Simulation summary

Q: What does PET-OMat-S (machine-learned potential) give for ordered Sn0.5Si0.5C (P-4m2, #115) (-1% biaxial strain in the (100) plane)?
A: The cell volume per atom is 13.0 Å³/atom.

Task: estimate the DFT-PBEsol result for RuCo2NiSi8 (Cmmm, #65).
Answer: cell volume per atom 13.2 Å³/atom

Q: What does PET-MAD-S 1.6 (machine-learned potential) give for YCdSn2 (Amm2, #38)?
A: The cell volume per atom is 26.8 Å³/atom.

Q: What does SevenNet-0 (machine-learned potential) give for NbVP2 (Imm2, #44)?
A: The cell volume per atom is 14.8 Å³/atom.

Task: estimate the DFT-PBEsol result for HfCd2 (P6_3/mmc, #194).
Answer: cell volume per atom 20.1 Å³/atom

Task: estimate the PET-OMAD-S (machine-learned potential) result for TiCrC2 (R-3m) (-0.75% biaxial strain in the (11-20) plane).
Answer: cell volume per atom 8.9 Å³/atom

Q: What does CHGNet 0.3.0 (machine-learned potential) give for ZrWMo4N6 (P3m1, #156) (+1.5% uniaxial strain along [1-100])?
A: The cell volume per atom is 10.6 Å³/atom.

Task: estimate the PET-OMAD-S (machine-learned potential) result for GeCSi2O8 (P3) (at 5 GPa).
Answer: cell volume per atom 12.8 Å³/atom

Q: What does DFT (LDA) give for Ni6GaSn (P-6m2, #187)?
A: The cell volume per atom is 11.4 Å³/atom.

Q: What does revPBE give for ordered InAs0.5Sb0.5 (P-4m2, #115)?
A: The cell volume per atom is 33.8 Å³/atom.

Q: What does optB88-vdW give for YCd3 (Fm-3m, #225) (at 1 GPa)?
A: The cell volume per atom is 23.1 Å³/atom.
In the lab, YCd3 (Fm-3m) at ambient pressure shows a volume of 25.45 Å³/atom (diffraction).

Q: What does DFT-PBE give for AgCuCl2 (P4/mmm, #123)?
A: The cell volume per atom is 19.7 Å³/atom.